First-principles data

Calculations on B11 TiAu (space group P4/nmm) with PBEsol yield a density of states within about 0.2 eV of the Fermi energy of 0.519 states/eV per atom, a Fermi velocity averaged over the Fermi surface of 4.037 10⁵ m/s, a direction-averaged Drude plasma frequency of 4.021 eV, an ab-plane unscreened plasma frequency of 4.432 eV, a Drude plasma energy ħω_p along the c axis of 3.038 eV and a mean ρ0 × λ over crystal directions of 13.79 10⁻¹⁶ Ω m².
Calculations on delafossite AgAlO2 (space group R-3m, #166) (-2.25% axial strain in the [1-100] direction) with PBEsol on HSE06 bands + spin-orbit coupling yield a mean mobility of electrons over crystal directions at 300 K of 95.19 cm²/(V s), an electron mobility μe in the loading direction at T = 300 K of 53.13 cm²/(V s), a mean transverse electron mobility (⊥ to the loading axis, 300 K) of 116.2 cm²/(V s), a directionally averaged hole mobility at 300 K of 16.98 cm²/(V s), a hole mobility along the stress direction at 300 K of 25.90 cm²/(V s) and an average hole mobility perpendicular to the stress at 300 K of 12.51 cm²/(V s).
Calculations on MgZnS2 (space group P3m1) (+2.4% biaxial strain in the (0001) plane) with PET-OMat-S+D3(BJ) (machine-learned potential) yield an energy difference ΔE with respect to the unstrained lattice of 8.092 meV/atom and an avg. in-plane stress (+ = tension) of 2.534 GPa.
Calculations on B1 HfC (+1.5% [110] uniaxial strain, lateral dimensions fixed) with HSE06 yield a computed band-gap energy of 0.0 eV.
Calculations on BeZn3Te4 (space group P-43m) (+1.5% biaxial strain in the (111) plane, other dimensions held) with WC yield a computed lowest direct band-gap energy E_dir of 1.427 eV.
With SevenNet-l3i5 (machine-learned potential), we obtain for rhombohedral Lu2C3N6 (space group R-3c, #167) (cell parameters taken from Sc2C3N6) (remark: without LO-TO splitting) a highest phonon wavenumber at q = 0 (without LO–TO splitting) of 2394 cm^-1. In the lab, unstrained Lu2C3N6 (R-3c) shows a highest zone-centre phonon of 2080 cm⁻¹ (infrared).
Calculations on Zr2CSi (space group P63/mmc) with PBEsol yield a formation enthalpy of -0.9 eV/atom.
Calculations on orthorhombic BaIn2 (space group Imma, #74) with r2SCAN (remark: without LO-TO splitting) yield a highest phonon wavenumber at q = 0 (without LO–TO splitting) of 137 cm^-1.